## Cs3InP2 in Ibam
HSE06 results
computed smallest direct gap: 1.337 eV

## CdZn$_{5}$SSe$_{5}$ in Pm, using the MgZn$_{5}$SSe$_{5}$ cell parameters
PBEsol results
lowest ω$_{opt}$(Γ) (< 0 if imaginary): 37.31 cm⁻¹

## Ca$_{2}$La$_{4}$Pd$_{5}$Pt in I4/mmm
HSE06 results
density of states N(E) averaged over approximately E$_{F}$ ± 0.4 eV: 0.479 states/eV per atom
mixing enthalpy with respect to P4/mmm CaLa$_{2}$Pd$_{3}$ and P4/mmm CaLa$_{2}$Pt$_{3}$: -9.676 meV atom⁻¹

## Mo$_{2}$InC in R3m
PET-MAD-S 1.6 (machine-learned potential) results
ΔH$_{f}$: 0.0 eV/atom

## CsK$_{3}$AuCl$_{3}$ in Pm$\bar{3}$m
r²SCAN results
remark: doubtful
hole eff. mass (directional harmonic avg.): 5.800 m_e

## AlGa$_{2}$Ge in P4/mmm
MS-B86bl results
density of states N(E) averaged over approximately E$_{F}$ ± 0.2 eV: 0.383 states/eV per atom

## Hg3Zn2Te5 in I-4m2, +1.2% uniaxial strain along [001]
B3PW91 results
computed smallest direct gap: 0.872 eV

## Cd$_{2}$ZnSe$_{3}$ in I$\bar{4}$m2
Stillinger-Weber (force field) results
volume: 26 A^3/atom

## rock salt GaN
LDA results
volume: 9 A^3/atom
expt.: GaN (P63mc): volume = 11.52 Å³/atom (diffraction)

## Sr$_{2}$RuAlO$_{6}$ in Fm$\bar{3}$m
HSE06 results
remark: not the ground state
computed E$_{g}$: 1.8 eV

## LaNiRuGe$_{2}$ in I$\bar{4}$m2
r²SCAN results
remark: without LO-TO splitting
highest phonon wavenumber at q = 0 (without LO–TO splitting): 275 cm⁻¹

## A-La$_{2}$O$_{3}$
HSE06 results
volume: 16 A^3/atom
expt.: La2O3 (Ia-3): volume = 18.62 Å³/atom (diffraction)

## LaGaAl$_{3}$ in Fmm2
HSE06 results
computed E$_{g}$: 0.0 eV

## FeB in P$\bar{6}$m2
PBEsol+SOC results
density of states N(E) averaged over approximately E$_{F}$ ± 0.2 eV: 0.444 states/eV per atom
average Fermi velocity: 3.609 10⁵ m/s

## Mg$_{2}$Sn$_{4}$Bi$_{3}$As in Cm
r²SCAN results
density of states N(E) averaged over approximately E$_{F}$ ± 0.4 eV: 0.309 states/eV per atom

## CuHg$_{2}$BS$_{4}$ in I$\bar{4}$
r²SCAN results
volume: 19 A^3/atom